RhNbO4 [No. 35]
functional: DFT-r2SCAN
formation enthalpy: -2.04 eV/atom

BaMnO4 [No. 88]
functional: DFT-r2SCAN
formation enthalpy: -2.17 eV/atom
experimental value: BaMnO4 (Pnma): formation enthalpy = -282 kcal/mol

PbGeTeS [Pmn21]
functional: DFT-PBE
average volume per atom: 27.9 Å^3/atom

Ba2MnO2(CO3) [No. 26]
functional: DFT-r2SCAN
largest atom-resolved magnetic moment: 3.97 Bohr magnetons
spontaneous magnetization: 0.00 T
lowest energy among non-FM spin configurations, referenced to FM: -75 meV per magnetic atom

MnO(OH) [No. 1]
functional: r²SCAN+U
average volume per atom: 8.6 Å^3/atom
experimental value: MnO(OH) (Pnma): volume = 8.72 Å³/atom (diffraction)

LaGdFeSi2 [No. 12]
functional: DFT-PBE
largest atom-resolved magnetic moment: 6.97 Bohr magnetons
spontaneous magnetization: 0.00 T
spin polarization ratio at the Fermi energy (absolute value): 0.0 %
lowest energy among non-FM spin configurations, referenced to FM: -4.8 meV per magnetic atom

TlF [P63/m]
functional: r²SCAN+rVV10
magnetic moment per atom: 0.00 μB/atom

MgIn2Te4 [No. 82]
functional: r²SCANh
theoretical minimum direct energy gap: 2.22 eV
theoretical E_gap with SO coupling: 1.94 eV
calculated density: 5.04 g/cm³
signed distance to the hull of all other phases (positive above): -12 meV per atom
experimental value: MgIn2Te4 (β-Cu2HgI4 type, I-42m): density = 5.39 g/cm³

Zn2TcO4 [No. 44]
functional: DFT-r2SCAN
magnetic moment per atom: 0.00 μB/atom

LiZnNiF6 [No. 35]
functional: r²SCAN+U
remark: the magnetic order is undecided
largest atom-resolved magnetic moment: 1.73 Bohr magnetons
spontaneous magnetization: 0.00 T
lowest energy among non-FM spin configurations, referenced to FM: -1 meV per magnetic atom

MnV2O6 [I-42d]
functional: r²SCAN+U
largest atom-resolved magnetic moment: 3.95 Bohr magnetons
spontaneous magnetization: 0.00 T
lowest energy among non-FM spin configurations, referenced to FM: -0.6 meV per magnetic atom

S2O7I6Cl4 [No. 1]
functional: r²SCAN+D4
average volume per atom: 27.6 Å^3/atom